Computed values

Q: What does DFT-HSE06 give for LaTaN2O [Fmmm] (+1.5% biaxial strain in the (001) plane, other dimensions held)?
A: The computed band gap is 1.5 eV.
Measurements on unstrained LaTaN2O (perovskite) find an optical gap of 2.0 eV (powder, from absorption onset wavelength, diffuse reflectance).

Q: What does DFT (LDA) give for Na3OsS4 [#139] (remark: doubtful: it includes the strain energy of another functional's geometry)?
A: The formation energy is -0.6 eV per atom.

Task: estimate the EAM (force field) result for MgTi3Cu4 [#166].
Answer: lowest optical phonon at the zone centre (negative if imaginary) 98.37 cm⁻¹

Task: estimate the PET-MAD-S 1.6+D3(BJ) (machine-learned potential) result for Cs2PbHgCl6 [#225] (uniaxial strain ∥ [111]: -3.6%).
Answer: volume 32 Å³ per atom

Q: What does DFT-HSE06 give for Cd2Ti2SnO8 [#12]?
A: The formation energy is -2.2 eV per atom.

Task: estimate the rVV10 result for C4H6AuF6N2P [Pa-3] (-2% uniaxial strain along [110]) (remark: doubtful).
Answer: hole mass (harmonic mean over directions) 4.762 m_e

Q: What does PET-OMat-S (machine-learned potential) give for SrTa4O11 [#182] (12 GPa)?
A: The volume is 13 Å³ per atom.
When SrTa4O11 (P6322) at ambient pressure is measured, the volume is 13.05 Å³/atom (295 K, diffraction).

Task: estimate the MACE-MPA-0 (machine-learned potential) result for Ge5Si5C4 [#160] (6 GPa).
Answer: volume 15 Å³ per atom

Task: estimate the SevenNet-l3i5 (machine-learned potential) result for Ba3Al2In4 [C2/m] (at 1.5 GPa).
Answer: volume 31 Å³ per atom

Task: estimate the r²SCAN+rVV10 result for Ca2MnSbO6 [C2/m] (remark: not the ground state).
Answer: net magnetic moment 0.4 μB per atom

Q: What does PET-OMAD-S (machine-learned potential) give for Hf3WN6 [#36]?
A: The formation energy is -1.4 eV per atom.

Task: estimate the DFT-r2SCAN result for Co3Pt5 [#123].
Answer: density of states within about 0.2 eV of the Fermi level 0.717 states/eV per atom, spin polarisation near the Fermi level -54.13 %, largest spin moment on one atom 2.239 μB and orbital moment of the most magnetic element 0.064 μB

Q: What does DFT-r2SCAN give for Cr2Hf2C3 [R3m] (+2% biaxial strain in the (10-10) plane)?
A: The volume is 12 Å³ per atom.

Task: estimate the DFT-HSE06 result for CaAl2Te4 [I422] (+2% biaxial strain in the (110) plane).
Answer: volume 33 Å³ per atom

Q: What does M06-SX give for gamma-cesium lead triiodide [#62]?
A: The computed smallest direct gap is 3.536 eV.

Task: estimate the r²SCAN+rVV10 result for PdZrF6 [#148] (6 GPa).
Answer: density of states within about 0.2 eV of the Fermi level 1.100 states/eV per atom